Computed values

We ran GFN1-xTB (tight binding) on Ge<sub>3</sub>SiC<sub>2</sub> [P3m1] (1 GPa) and found that its cell volume per atom is 16.1 Å^3/atom. When CdHgSeTe [Pmm2] ((001) in-plane biaxial strain of -1%) is calculated with PBE, the cell volume per atom is 33.0 Å^3/atom. We ran r2SCAN on Si<sub>5</sub>C<sub>7</sub> [Cm] ((010) in-plane biaxial strain of +1%) and found that its cell volume per atom is 10.7 Å^3/atom. We ran PBE on HfTi2VO8 [Cm] (-3% biaxial strain in the (001) plane) and found that its cell volume per atom is 12.3 Å^3/atom. When ilmenite-type ZnSiO<sub>3</sub> is calculated with PET-MAD-S 1.6 (machine-learned potential), the cell volume per atom is 8.9 Å^3/atom. In the lab, ZnSiO3 (C2/c) shows a volume of 11.05 Å³/atom (diffraction). When CsCl-type ScRu (8 GPa) is calculated with SevenNet-0 (machine-learned potential), the cell volume per atom is 15.8 Å^3/atom. When ScRu (Pm-3m) at ambient pressure is measured, the volume is 16.43 Å³/atom (diffraction). We ran PBE on ZnO (+0.8% strain applied along the [1-100] axis) and found that its cell volume per atom is 12.4 Å^3/atom. When unstrained ZnO (P63mc) is measured, the volume is 11.90 Å³/atom (293 K, diffraction). When TaNi<sub>3</sub>Cu<sub>3</sub>Ga [Pmmm] (4 GPa) is calculated with PBEsol, the cell volume per atom is 11.8 Å^3/atom. We ran PET-MAD-S 1.6 (machine-learned potential) on YAl<sub>3</sub>N<sub>4</sub> [P-43m] (4 GPa) and found that its cell volume per atom is 11.9 Å^3/atom. When CoAl<sub>4</sub> [I4/m] is calculated with MACE-MPA-0 (machine-learned potential), the cell volume per atom is 14.0 Å^3/atom. We ran PBE+D3(BJ) on SnO [Cmc2<sub>1</sub>] and found that its cell volume per atom is 17.5 Å^3/atom. When it is measured, the volume is 19.88 Å³/atom (diffraction). We ran SevenNet-l3i5 (machine-learned potential) on CaCdGeP<sub>2</sub> [P6<sub>3</sub>mc] (-1% strain applied along the [11-20] axis) and found that its cell volume per atom is 23.8 Å^3/atom.